First-principles data

Be4Si3BC3N [R3m]; HSE06 with spin-orbit coupling; excess of the least direct gap over the band gap by HSE06 with spin-orbit coupling 2.72 eV; narrowing of HSE06's band gap by spin-orbit coupling 0.01 eV
LaMgAgAs2 [P3m1]; r²SCAN+rVV10; bulk modulus 72 GPa
Ag15Pd2Ir15S32 [P2]; r²SCANh; computed band gap 1.15 eV
Tl3V5O14(10-12) surface [P31m]; r²SCAN+U+rVV10 (remark: perhaps lowered by a distortion); surface energy 0.59 J/m²
RhIr3Ge4 [Pm]; r²SCAN; net moment 0.00 μB per atom
Sn3GeTe4 [R3m], (10-11) surface, another cut; r²SCAN+rVV10; surface energy 0.36 J/m²
Cs4PtSn9 [I4mm]; r²SCAN+rVV10; net moment 0.00 μB per atom
Zr3Si2As4 [Pnma]; r²SCAN; volume 18.4 Å³ per atom
Pm2Y2O5Se [P-3m1]; r²SCAN; density 6.46 g/cm³; energy above competing phases 71 meV/atom
LaNi2 [P63/mmc]; r²SCAN; volume 16.4 Å³ per atom [observed: LaNi2 (Fd-3m): volume = 16.56 Å³/atom (diffraction)]
ordered Hf0.75Zr0.25C [R-3m]; r²SCAN; net moment 0.00 μB per atom
Sc5As4Se [Immm]; r²SCAN+rVV10; bulk modulus 94 GPa